## SnCo2MnSc2 (P-3m1)
MACE-MPA-0 (machine-learned potential) results
remark: without LO-TO splitting
highest-frequency Γ mode without LO–TO splitting: 235 cm-1

## YTeBr (Pmmn)
r2SCAN+D3(BJ) results
remark: without LO-TO splitting
highest-frequency Γ mode without LO–TO splitting: 199 cm-1

## α-tetrafluoromethane, at p = 2 GPa
r2SCAN+D3(BJ) results
remark: without LO-TO splitting
highest-frequency Γ mode without LO–TO splitting: 1302 cm-1

## Al2In3P5 (I-4m2), (001) biaxial strain, ε = +1%
r2SCAN results
remark: without LO-TO splitting
highest-frequency Γ mode without LO–TO splitting: 423 cm-1

## Al3CuNiRu (P4mm)
MACE-MPA-0 (machine-learned potential) results
remark: without LO-TO splitting
highest-frequency Γ mode without LO–TO splitting: 346 cm-1

## Cr2Mn3Al (P4/mmm), +3% biaxial strain in the (001) plane
PBEsol results
remark: without LO-TO splitting
highest-frequency Γ mode without LO–TO splitting: 379 cm-1

## PdRb2H2 (I4/mmm)
LDA results
remark: without LO-TO splitting
highest-frequency Γ mode without LO–TO splitting: 1745 cm-1

## Ba2ZrGeO6 (P4/mmm)
PBEsol results
remark: without LO-TO splitting
highest-frequency Γ mode without LO–TO splitting: 704 cm-1

## chalcopyrite zinc tin arsenide
PBEsol results
remark: without LO-TO splitting
highest-frequency Γ mode without LO–TO splitting: 239 cm-1

## TiNb2SiC4 (P3m1)
SevenNet-l3i5 (machine-learned potential) results
remark: without LO-TO splitting
highest-frequency Γ mode without LO–TO splitting: 776 cm-1

## NiCuAg8 (Cmmm), (001) biaxial strain, ε = -3%
PBEsol results
remark: without LO-TO splitting
highest-frequency Γ mode without LO–TO splitting: 225 cm-1

## AgLiO2 (C2/c)
PBEsol results
remark: without LO-TO splitting
highest-frequency Γ mode without LO–TO splitting: 582 cm-1

## La6As2SbBi3 (C2/m), at p = 1.5 GPa
r2SCAN results
remark: without LO-TO splitting
highest-frequency Γ mode without LO–TO splitting: 154 cm-1

## Mo3Ta (Immm), [010]–[001] shear strain: +1.5%
r2SCAN results
remark: without LO-TO splitting
highest-frequency Γ mode without LO–TO splitting: 262 cm-1

## calcium tin oxide (Cmcm), -2% uniaxial deformation along [100]
PBEsol results
remark: without LO-TO splitting
highest-frequency Γ mode without LO–TO splitting: 670 cm-1

## orthorhombic silicon disulfide (Ibam)
r2SCAN+D3(BJ) results
remark: without LO-TO splitting
highest-frequency Γ mode without LO–TO splitting: 626 cm-1
experimental value: highest zone-centre phonon 630 cm⁻¹ (bulk chain structure of edge-sharing tetrahedra, Raman)